Task: estimate the r2SCAN result for a (10-11)-oriented Al3Ta5C surface (space group P6_3/mcm).
Answer: surface formation energy 2.7 J/m²

Q: What does r²SCAN+rVV10 give for farringtonite (Mg3P2O8)?
A: The compression modulus is 85 GPa.
In experiments on Mg3P2O8 (P21/c), the bulk modulus is 81.6 GPa (chopinite (Mg-sarcopside), Mg3P2O8-II, powder, 300 K, synchrotron energy-dispersive XRD).